Calculated properties

DFT (r2SCAN) predicts that ZrMoNi$_2$Ge$_4$ (space group P4mm) has a formation energy of -0.35 eV per atom. HISS predicts that Hf2CrN3 (space group Immm) has a density of states within about 0.2 eV of the Fermi level of 0.127 states/eV per atom, a spin polarisation near the Fermi level of -30.76 % and a largest spin moment on one atom of 3.298 μB. DD-r²SCANH gives ZrGeO$_4$ (space group Cmmm) (ε = -2.25% along [100], all other strain components zero) a calculated band gap of 3.97 eV. DFT (r2SCAN) gives Mg$_3$Mn$_3$Se$_4$Te$_2$ (space group P3m1) (remark: not the ground state) a volume of 28.2 Å³ per atom. PET-OMAD-S (machine-learned potential) predicts that ZrPd2Zn (space group P63/mmc) has a formation energy of -0.67 eV per atom. DFT (r2SCAN) gives Ir$_2$Ru (space group Immm) a density of 19.14 g/cm³, a mean distance to the nearest neighbour of 2.689 Å, a lattice constant a of 2.706 Å, a lattice constant b of 3.829 Å, a lattice constant c of 8.132 Å and a mean distance from the Ru site to its 12 nearest neighbours of 2.706 Å. rev-vdW-DF2 gives Y$_4$SiGeS$_2$ (space group I-4m2) (remark: doubtful: the average over energy may be far from the value at the Fermi level itself, and can even change the other way) a density of states within about 0.2 eV of the Fermi level of 0.218 states/eV per atom. DFT (r2SCAN) gives Al$_3$N$_2$As (space group P3m1) (fixed Ga$_3$N$_2$As cell) a density of states within about 0.4 eV of the Fermi level of 0.090 states/eV per atom. DFT (LDA) predicts that Cd$_2$Si$_2$P$_3$Bi (space group C2) has a volume of 22.9 Å³ per atom. MS0 predicts that Na$_2$PdH$_6$ (space group Fm-3m) has a volume of 10.5 Å³ per atom. hybrid DFT (HSE06) gives YMnIrGe$_2$ (space group F222) a density of states within about 0.4 eV of the Fermi level of 0.348 states/eV per atom, a spin polarisation near the Fermi level of 36.62 % and a largest spin moment on one atom of 4.004 μB. SevenNet-l3i5 (machine-learned potential) predicts that SnSe$_2$O$_6$ (space group P2$_1$/c) ((100) biaxial strain, ε = -1.2%) has a lowest optical phonon at the zone centre (negative if imaginary) of 30.83 cm⁻¹. hybrid DFT (HSE06) gives NaSbTe2 (space group R3m) a mean electron effective mass of 0.15 electron masses. Experiment gives CdO (Fm-3m) a volume of 12.94 Å³/atom (diffraction). DFT-PBEsol predicts that wurtzite CdO (optimized starting from the Cmc2_1 phase) has a volume of 16.2 Å³ per atom. DFT-PBEsol predicts that Ge$_2$Sn$_5$Si (space group Cmm2) ((001) biaxial strain, ε = -1.5%) has a density of states within about 0.2 eV of the Fermi level of 0.117 states/eV per atom, an energy relative to the unstrained cell of 3.091 meV/atom and a mean in-plane stress, positive in tension of -1.051 GPa. SCAN+rVV10 predicts that Be$_4$Te$_3$O (space group P-43m) has a formation energy of -0.67 eV per atom. MACE-MPA-0 (machine-learned potential) predicts that NaBaYWO$_6$ (space group F-43m) (remark: without LO-TO splitting) has a highest zone-center phonon frequency of 829 cm⁻¹. hybrid DFT (HSE06) predicts that K$_2$NiBr$_5$ (space group I4mm) has a formation energy of -1.26 eV per atom. HISS predicts that Ba$_2$Cu$_3$O$_5$ (space group Cmmm) has a density of states within about 0.2 eV of the Fermi level of 0.256 states/eV per atom. As measured, unstrained Ga2S3 (Cc) has a band gap of 3.2 eV. HSEsol predicts that hexagonal Ga$_2$S$_3$ (space group P6$_1$) ((11-20) biaxial strain, ε = +2%) has a calculated smallest direct gap of 2.735 eV. rev-vdW-DF2 gives HfZr$_2$S$_6$ (space group P-31m) a highest zone-centre vibration of the computed cell of 326.7 cm⁻¹. DFT-PBEsol gives Hf$_2$CrMn$_3$ (space group R-3m) (+0.75% [1-100] uniaxial strain) a lowest optical phonon at the zone centre (negative if imaginary) of 144.8 cm⁻¹. DFT (r2SCAN) predicts that Cu2Te (space group P43212) has a volume of 19.3 Å³ per atom. Measurements on unstrained TiO2 (rutile, P42/mnm) find a static permittivity of 100 (static). DFT-PBEsol predicts that TiO$_2$-II (space group Pbcn) (-1.2% [010] uniaxial strain) has a static dielectric constant of 68.3.